Calculated properties

Fe3S4 (P63/m)
functional: HSE12
total magnetic moment per atom: 2.0 μB/atom
measured: Fe3S4 (Fd-3m): saturation moment per atom = 0.4843 μB (powder, 10 K, magnetometry)

AgNiO2, (100)-oriented film, about 10 Å thick (on the ordered crystal's own axes), with S for the outermost O
functional: DFT-r2SCAN
total magnetic moment per atom: 0.3 μB/atom

(10-10) CsMnBr3 surface (P6_3/mmc, #194), 13.1 Å film
functional: DFT-r2SCAN
remark: not the ground state
total magnetic moment per atom: 1.0 μB/atom

Ir4Co, (0001)-oriented film, about 11 Å thick ({111} on the underlying cubic axes)
functional: DFT-r2SCAN
total magnetic moment per atom: 0.4 μB/atom

orthorhombic DyAlO3
functional: DFT-r2SCAN
total magnetic moment per atom: 1.0 μB/atom

HoOF (R-3m, #166)
functional: HSE03
total magnetic moment per atom: 1.3 μB/atom

Ca2Mn2VO8 (C2, #5)
functional: DFT-HSE06
total magnetic moment per atom: 0.5 μB/atom

Ni3AgAl4 (R3m, #160)
functional: DFT-PBEsol
total magnetic moment per atom: 0.2 μB/atom

TiMnRh2 (P4/mmm, #123)
functional: DFT (LDA)
total magnetic moment per atom: 1.2 μB/atom

MoFePtNi (I-4m2), (100) surface, 3.6 Å film
functional: DFT-PBEsol
total magnetic moment per atom: 0.6 μB/atom

Cr5Co (Cmmm), (100) surface, 7.9 Å film
functional: DFT-PBEsol
remark: doubtful
total magnetic moment per atom: 0.4 μB/atom

(101) Cu2CoBr4 surface (I-42m, #121), 9.9 Å film
functional: DFT-PBEsol
total magnetic moment per atom: 0.4 μB/atom

SrEuMg2Bi4 (Cmcm, #63)
functional: WC
total magnetic moment per atom: 0.9 μB/atom

(001) V4SbSe8 surface (F-43m, #216), 15.3 Å film
functional: optPBE-vdW
total magnetic moment per atom: 0.6 μB/atom

(100) Ba2Fe2OSe2F2 surface (I4/mmm, #139), 8.2 Å film
functional: DFT-PBEsol
total magnetic moment per atom: 0.8 μB/atom

Fe3Ga2 (R-3m), (11-20) surface, 4.0 Å film
functional: DFT-HSE06
remark: doubtful: the cells may be in different spin or electronic states, so their differences needn't come from the stated change
total magnetic moment per atom: 1.8 μB/atom